1. AgAl3 in C2/m, -0.8% biaxial strain in the (001) plane: GGA-PBEsol (remark: doubtful: the k-mesh, or the interpolation on it, may be too coarse) electronic DOS in a window of about ±0.2 eV centered on the Fermi energy 0.328 states/eV per atom
2. bcc W: WC incompressibility 322 GPa; vs experiment: bulk modulus 311 GPa (bcc, single crystal, 300 K, adiabatic)
3. BLiO₂ in P2₁/c, (001)-plane biaxial strain: -1%: HSE06@PBE calculated band-gap energy 7.43 eV; vs experiment: unstrained BLiO2 (P21/c): optical gap 7.56 eV (vacuum-UV transmission cutoff)
4. alpha-NaS in P-62m, +1.6% biaxial strain in the (0001) plane: PBE+D3(BJ) hole effective mass (harmonic mean over directions) 1.082 m_e
5. Nb₂O₅ in I4/mmm: LDA E_form -2.87 eV per atom; vs experiment: Nb2O5 (phase not stated): formation enthalpy -1905 kJ/mol (298 K)
6. MnO₆PtSr₂ in P4/mmm: LDA (remark: doubtful) maximum local spin moment 2.521 Bohr magnetons
7. LaO₃Y in P3m1, (101̄0)-plane biaxial strain: -0.5%: LDA (VWN) calculated band-gap energy 3.95 eV
8. AlGaSb₂ in R3m, uniaxial strain ε = -0.75% along [0001]: GGA-PBEsol mean transverse normal strain 0.163 %
9. S₈SnTiZr₂ in C2/m, (100)-plane biaxial strain: +2.4%: PET-MAD-S 1.6 (machine-learned potential) E(ε) − E(0) 5.735 meV atom⁻¹, average of the two in-plane principal stresses (tension taken as positive) 1.609 GPa
10. HfO₄Sn in Cmmm, (001)-plane biaxial strain: -1.5%: GGA-PBEsol E(ε) − E(0) 6.501 meV atom⁻¹, average of the two in-plane principal stresses (tension taken as positive) -5.403 GPa
11. AgBiCl4 in C2/m: PET-MAD-S 1.6+D3(BJ) (machine-learned potential) E_form -1.00 eV per atom
12. MgCd3O4 in P3m1: HSE06@PBE calculated band-gap energy 1.44 eV
13. hcp Rh in P6₃/mmc: PET-OMat-S (machine-learned potential) mean atomic volume 14.1 Å^3/atom; vs experiment: Rh (Fm-3m): volume 13.75 Å³/atom (diffraction)
14. Co₃GeIrSi₃ in R3, P = 7.5 GPa: GGA-PBEsol lattice parameter along the a axis 6.312 Å, cell parameter along the c axis 7.848 Å, D_calc 9.677 g/cm³, average nearest-neighbor distance 2.330 Å
15. cubic Li₃Sb: GGA-PBEsol lowest zone-center optical phonon frequency (negative if imaginary) 179.6 cm⁻¹
16. Ta3Si5C8 in P-4: rSCAN E_form 0.03 eV per atom